Simulation summary

## AlIn3As2Te3 (space group Cm, no. 8)
hybrid DFT (HSE06) results
total magnetic moment per atom: 0.00 μ_B/atom

## IrYC (space group P213, no. 198)
DFT (r2SCAN) results
total magnetic moment per atom: 0.00 μ_B/atom

## Hf3ThO8 (space group P-42m, no. 111)
r²SCAN with independent particles and HSE06's gap, at 589 nm results
optical constant n at 589 nm: 2.12

## antimony(III) fluoride (space group C2, no. 5)
DFT (r2SCAN) results
clamped-ion permittivity ε∞ computed with the r2SCAN functional: 2.58

## NaCaCu2N2 (space group P-4m2)
DFT (r2SCAN) results
heat of formation: -0.27 eV/atom

## ScMoN2 (space group P63/mmc)
r²SCAN+rVV10 results
ρ_calc: 6.75 g cm⁻³
decomposition energy (negative if stable): 125 meV atom⁻¹
cohesive energy per atom: 6.26 eV/atom
D(EF): 0.76 per eV per atom

## Al3Ga2IrTh3 (space group P-62m, no. 189)
DFT (r2SCAN) results
minimum over directions of the r2SCAN phonon-limited resistivity ρ at 300 K: 35.11 uOhm cm
maximum-to-minimum directional resistivity ratio from the r²SCAN functional: 1.55
ρph(77 K) from Ziman's formula with r2SCAN: 7.85 uOhm cm
r2SCAN phonon-limited TCR at 300 K: 0.36 % per K
electron momentum relaxation time at 300 K (Drude model): 13.8 fs
plasma energy ħω_p (r2SCAN): 2.78 eV

## SrPF6Cl (space group Pnma, no. 62)
DFT (r2SCAN) results
total magnetic moment per atom: 0.00 μ_B/atom

## AlGeTe (space group R-3m, no. 166)
r²SCAN+D4 results
ρ_calc: 4.45 g cm⁻³
decomposition energy (negative if stable): -36 meV atom⁻¹

## In2Ge3Se2Cl2 (space group P-3m1, no. 164), element: Ge
DFT (r2SCAN) results
average screening contribution to the Ge 3d5/2 shift: 0.46 eV

## MgNa2SiS4 (space group Pc, no. 7)
DFT (PBEsol) results
computed direct gap Eg^dir: 3.51 eV

## CaSb2S3I2 (space group C2/m, no. 12)
r²SCAN+rVV10 results
total magnetic moment per atom: 0.00 μ_B/atom

## NaKCl2 (space group R-3m, no. 166)
r²SCAN+rVV10 results
ρ_calc: 2.15 g cm⁻³
decomposition energy (negative if stable): 18 meV atom⁻¹
cohesive energy per atom: 3.37 eV/atom
expt.: Na0.5K0.5Cl (alloy, Fm-3m): density = 2.0368 g/cm³ (directly measured bulk density, includes Schottky defects)

## InBi2Se4I (space group R3m, no. 160)
r²SCAN+rVV10 results
heat of formation: -0.50 eV/atom

## GaCuTi (space group P-6m2, no. 187)
DFT (r2SCAN) results
atomic volume: 14.4 A^3/atom

## CdHgPtCs2 (space group Immm, no. 71)
DFT (PBEsol) results
minimum eigenvalue of the electron-phonon resistivity tensor ρe-ph at 300 K: 17.60 uOhm cm
resistivity anisotropy ρ_max/ρ_min: 3.63
resistivity due to phonon scattering at 77 K, calculated with Ziman's formula: 5.58 uOhm cm
phonon-limited TCR at 300 K: 0.34 % per K
electron momentum relaxation time at 300 K (Drude model): 11.9 fs
Drude plasma frequency ωp from PBEsol: 4.20 eV

## NaAsS2 (space group Cc)
DFT (r2SCAN) results
atomic volume: 23.8 A^3/atom
expt.: NaAsS2 (P21/c): volume = 23.13 Å³/atom (diffraction)

## HgPbP2Se6 (space group P-1, no. 2)
DD-r²SCANH with spin-orbit coupling results
computed VBM–CBM gap: 2.38 eV

## MgTaON (space group P63mc)
DFT (r2SCAN) results
total magnetic moment per atom: 0.00 μ_B/atom

## AgLuS2 (space group I41md)
hybrid DFT (HSE06) results
computed VBM–CBM gap: 1.89 eV

## SnHg2Br6 (space group P-1, no. 2)
DFT (r2SCAN) results
high-frequency dielectric constant: 5.46

## Li9Na3As4 (space group Pm-3m, no. 221)
hybrid DFT (HSE06) results
computed direct gap Eg^dir: 1.48 eV

## RhLaH3 (space group Pm-3m, no. 221)
isotropic Eliashberg theory in PBEsol results
isotropic Eliashberg Tc: 2.0 K

## TaBaO3 (space group Pm-3m, no. 221)
DFT (PBEsol) results
heat of formation: -2.99 eV/atom